CsTaB2O6 [P-62m] was studied in HSE06 hybrid DFT, where its calculated smallest direct band-gap energy Eg,dir equals 5.02 eV and its calculated band gap including spin-orbit coupling equals 4.36 eV.
Within r2SCAN meta-GGA, ReO2 [C2/c] is found to have a calculated smallest direct band-gap energy Eg,dir of 0.48 eV.
RbAgCrO4 [P3m1] was studied in HSE06 hybrid DFT, where its calculated smallest direct band-gap energy Eg,dir equals 3.34 eV.
Within HSE06 hybrid DFT, InS3 [C2] is found to have a calculated smallest direct band-gap energy Eg,dir of 1.97 eV, a density ρ of 2.98 g/cm^3 and a signed distance to the hull of all other phases (positive above) of 92 meV per atom.
Within HSE06 hybrid DFT, Sr3Ga2TiO8 [P21] is found to have a calculated smallest direct band-gap energy Eg,dir of 4.81 eV.
Within HSE06+D3, ScHIBr [Cmc21] is found to have a calculated smallest direct band-gap energy Eg,dir of 3.39 eV, a density ρ of 5.13 g/cm^3 and a signed distance to the hull of all other phases (positive above) of 5 meV per atom.
Within HSE06 hybrid DFT, Sr10Al2ClF25 [Fd-3m] is found to have a calculated smallest direct band-gap energy Eg,dir of 8.31 eV.
Within HSE06 hybrid DFT, half-Heusler TiIrSb [F-43m] is found to have a calculated smallest direct band-gap energy Eg,dir of 2.54 eV. Experiment gives it a smallest direct gap of 2.4 eV (powder, diffuse reflectance).
Within HSE06 hybrid DFT, Y2BiPa3O12 [Cmmm] is found to have a calculated smallest direct band-gap energy Eg,dir of 3.31 eV.
Within HSE06 hybrid DFT, NdTiNbO6 [P21/c] (remark: 4f levels left out) is found to have a calculated smallest direct band-gap energy Eg,dir of 4.56 eV.
Within r2SCAN meta-GGA, KAlTiO4 [Pc] (no spin) is found to have a calculated smallest direct band-gap energy Eg,dir of 5.16 eV.
K2PdBrF3 [Amm2] was studied in HSE06 hybrid DFT, where its calculated smallest direct band-gap energy Eg,dir equals 2.58 eV.
OsP2 [P21/m] (NM calculation) was studied in r2SCAN meta-GGA, where its calculated smallest direct band-gap energy Eg,dir equals 0.94 eV.
Within r2SCAN+rVV10, CaI2 [Pbcn] is found to have a calculated smallest direct band-gap energy Eg,dir of 4.08 eV.
Ba2LaGaO5 [Pbcm] was studied in r2SCAN meta-GGA, where its calculated smallest direct band-gap energy Eg,dir equals 4.33 eV.
Within r2SCAN+rVV10, Sr2AgPH2 [P63/mmc] is found to have a calculated smallest direct band-gap energy Eg,dir of 1.55 eV.
Within HSE06 hybrid DFT, Cd2TeI2 [I-4m2] is found to have a calculated smallest direct band-gap energy Eg,dir of 2.44 eV.
LuGaSeS [R3m] was studied in HSE06 hybrid DFT, where its calculated smallest direct band-gap energy Eg,dir equals 2.62 eV.
Within HSE06 hybrid DFT, AgNbO3 [P4mm] is found to have a calculated smallest direct band-gap energy Eg,dir of 3.14 eV. As measured, AgNbO3 (Pbcm) has a band gap of 2.8 eV (polycrystal, UV-vis absorption).
Within HSE06 hybrid DFT, LiAs3O4Cl2 [P1] is found to have a calculated smallest direct band-gap energy Eg,dir of 3.85 eV.
CaTaO2N [Cc] was studied in HSE06 hybrid DFT, where its calculated smallest direct band-gap energy Eg,dir equals 2.49 eV. In the lab, CaTaO2N (perovskite, Pnma) shows a band gap of 2.4 eV.
Within HSE06 hybrid DFT, KSnGeH [P3m1] is found to have a calculated smallest direct band-gap energy Eg,dir of 1.01 eV.
LiBeAs [P4/nmm] was studied in HSE06 hybrid DFT, where its calculated smallest direct band-gap energy Eg,dir equals 1.91 eV, its density ρ equals 3.52 g/cm^3 and its signed distance to the hull of all other phases (positive above) equals -125 meV per atom. Experiment gives it a density of 3.41 g/cm³ (ZrSiS type, single crystal).
Within HSE06 hybrid DFT, Cs2NaBiCl6 [I4/m] is found to have a calculated smallest direct band-gap energy Eg,dir of 4.89 eV.
Within HSE06 hybrid DFT, CsCuS [Cmcm] is found to have a calculated smallest direct band-gap energy Eg,dir of 2.77 eV, a density ρ of 3.65 g/cm^3 and a signed distance to the hull of all other phases (positive above) of -35 meV per atom.
KC2O3F3 [P1] was studied in HSE06 hybrid DFT, where its calculated smallest direct band-gap energy Eg,dir equals 7.56 eV.
BaSr3H4I4 [P4mm] was studied in r2SCAN meta-GGA, where its calculated smallest direct band-gap energy Eg,dir equals 3.70 eV.
ordered Mg0.25Cd0.75Se [P-43m] was studied in HSE06 hybrid DFT, where its calculated smallest direct band-gap energy Eg,dir equals 2.04 eV.
Pb(HCO2)2 [Imm2] was studied in HSE06 hybrid DFT, where its calculated smallest direct band-gap energy Eg,dir equals 5.33 eV.
Li2(NH3)CN2 [P1] was studied in r2SCAN+rVV10, where its calculated smallest direct band-gap energy Eg,dir equals 3.39 eV.
CsHgCl [P4/nmm] was studied in HSE06 hybrid DFT, where its calculated smallest direct band-gap energy Eg,dir equals 4.35 eV and its density ρ equals 3.59 g/cm^3.
Within rev-vdW-DF2, CaBeAsI [P-3m1] is found to have a calculated smallest direct band-gap energy Eg,dir of 1.92 eV.